Simulation summary

V$_2$Cs$_4$O$_7$ (space group C2/m) by r2SCAN+U → volume 21.8 Å³/atom
In$_2$Ni$_2$La (space group C2/m) by DFT-r2SCAN → bulk modulus 84 GPa
barium squarate (space group I4/mcm) by DFT-r2SCAN (remark: with a line 92% as strong at 150 cm⁻¹) → strongest Raman line between 120 and 400 cm⁻¹ 180 cm⁻¹
Cu2CdGeTe4 (space group I-42m) by r2SCAN+rVV10 → bulk modulus 54 GPa
strontium zinc oxide (space group Pnma) by r2SCAN+rVV10 → volume 13.6 Å³/atom; vs expt.: volume = 13.90 Å³/atom (diffraction)
K2CeCu2S4 (space group C2/m) by DFT-HSE06 → energy of formation -1.29 eV/atom
InCd$_6$ (space group P4/mmm), (110) surface plane by DFT-r2SCAN → work function 3.90 eV
ZnV$_3$ (space group Cmmm) by r2SCAN, with independent particles → film's extinction coefficient k at 248 nm 2.98, film's refractive index n at 248 nm 1.38
CdBeGe$_2$As$_4$ (space group I$\bar{4}$) by HSE06 with spin-orbit coupling where it matters, over all directions → mean electron mass 0.23 m_e
tetragonal Rh$_2$CuO$_4$ by DFT-r2SCAN → energy of formation -0.85 eV/atom
NbTa$_4$Ge$_3$ (space group I4/mcm) by DFT-r2SCAN → volume 16.6 Å³/atom
Ca4TeS3 (space group R3m) by r2SCAN+rVV10 → density 2.38 g/cm³, energy above competing phases 377 meV/atom, cohesive energy 4.54 eV/atom
SnPbTe$_2$ (space group R$\bar{3}$m), temperature: 600 by a constant relaxation time in r2SCAN with spin-orbit coupling → Seebeck coefficient without doping at 600 K 34 μV/K
Al$_2$Sr$_2$SiO$_7$ (space group P2$_1$) by DFT-r2SCAN → calculated band gap 4.96 eV; vs expt.: Al2Sr2SiO7 (tetragonal, P-421m): optical gap = 5.72 eV (powder, host absorption edge, undoped, diffuse reflectance)
AlZnNa (space group Imma) by DFT-r2SCAN → mean screening shift of Al 2p3/2 -0.08 eV
Sc3CrO6 (space group R-3) by r2SCAN+U → volume 11.4 Å³/atom
BiSb$_7$Te$_{12}$ (space group C2/m) by r2SCAN+rVV10 → density 6.50 g/cm³, energy above competing phases -3 meV/atom, cohesive energy 2.76 eV/atom
Cu$_2$YGe$_2$ (space group I4/mmm) by r2SCAN+rVV10 → spin polarisation of the current, negative for the minority spin 0.00 %, root-mean-square Fermi velocity 8.03 10⁵ m/s, lowest plasma frequency of any direction 4.41 eV, resistivity times mean free path 18.3 10⁻¹⁶ Ω m², resistivity times mean free path, along the best axis 17.9 10⁻¹⁶ Ω m², resistivity times mean free path, along the worst axis 18.6 10⁻¹⁶ Ω m²
Sn$_2$CuY (space group P4/nmm) by DFT-r2SCAN → width of the hyperbolic range of photon energy 0.00 eV, chroma C* 13, lightness L* 75, redness a* 13, yellowness b* 2, least plasma energy over polarisations 2.98 eV
Ag2CdSiSe4 (space group I-4) by ensemble Monte Carlo (on r2SCAN's valleys corrected by HSE06) (remark: with imaginary phonons left out) → fall of the electrons' velocity between the field of its maximum and twice that field 32 %, maximum drift velocity of electrons 1.608 10⁷ cm/s, field at which electrons reach 90% of their maximum velocity 20 kV/cm, electron mobility along the field by Monte Carlo 820 cm²/(V s), field at the electrons' peak velocity 27 kV/cm, mean energy of electrons at 100 kV/cm 0.903 eV
N (space group P42/mnm), (210) surface by r2SCAN+rVV10 → surface energy 0.05 J/m2
Pb$_4$AuPd (space group I422), pair: Au Pd by a learned potential → cost of the cheapest exchange of two atoms by a learned potential, in cells that it relaxed and DFT didn't -0.06 eV, height of the lowest other order in the smallest cells, or in any if it lies clearly below the crystal, by a learned potential, in cells that it relaxed and DFT didn't -5 meV per atom
beta-Zr$_2$N$_2$S by r2SCAN+rVV10 → lattice thermal conductivity along a at 300 K by the Boltzmann equation in r2SCAN 24.42 W/(m K), lattice thermal conductivity along b at 300 K by the Boltzmann equation in r2SCAN 24.42 W/(m K), lattice thermal conductivity along c at 300 K by the Boltzmann equation in r2SCAN 13.18 W/(m K), free path beyond which half of the heat is carried at 300 K by the Boltzmann equation in r2SCAN 42.5 nm, mean lattice thermal conductivity with one isotope of each element at 300 K by the Boltzmann equation in r2SCAN 21.65 W/(m K), share of the heat-carrying phonons' scattering that is by four-phonon collisions at 300 K by the Boltzmann equation in r2SCAN 2.7 %
BiRuTe (space group P21/c) by derived from AMSET without the carriers' screening of phonons (r2SCAN's bands fitted to HSE06's, with spin-orbit coupling), and from the phonons' Boltzmann equation (r2SCAN+rVV10) → peak figure of merit with electrons at 600 K for the lattice scaled from 300 K 0.283
MnLiCl$_3$ (space group R$\bar{3}$) by DFT-HSE06 → calculated least direct gap 5.24 eV
Ni$_2$Lu$_7$Te$_2$ (space group Imm2) by r2SCAN+rVV10, with independent particles → film's extinction coefficient k at 248 nm 1.81, film's refractive index n at 248 nm 2.18
Fe$_5$Rb$_{17}$O$_{16}$ (space group Cm) by r2SCAN+U → density 4.21 g/cm³, energy above competing phases -7 meV/atom
D023-Ga$_3$Zr (space group I4/mmm), (114) surface plane by DFT (LDA) → surface energy 1.37 J/m2
LiHgVO4 (space group Cmcm), temperature: 300, grain: 50 by DFT-HSE06 → lattice thermal conductivity along c at 300 K by the Boltzmann equation in HSE06 2.95 W/(m K), share of the lattice thermal conductivity in HSE06 at 300 K that is left in grains of 50 nm 71.7 %
CdMg$_3$O$_4$ (space group Pmn2$_1$), (010) surface plane by r2SCAN+rVV10 → surface energy 1.37 J/m2
chromium(III) fluoride (space group R$\bar{3}$c) by PBE0 → calculated band gap 6.02 eV
Sn$_2$CuBa (space group Cmcm) by r2SCAN+rVV10 → ratio of the second-greatest to the greatest of the three principal plasma energies 0.96, share of sunlight that a flat surface absorbs 47 %, transmittance of daylight through a film 10 nm thick 31 %, plasmonic quality −ε1/ε2 at 633 nm 0.00, reflectance at 633 nm 49 %, contrast of the reflectance between polarisations at 633 nm 8 points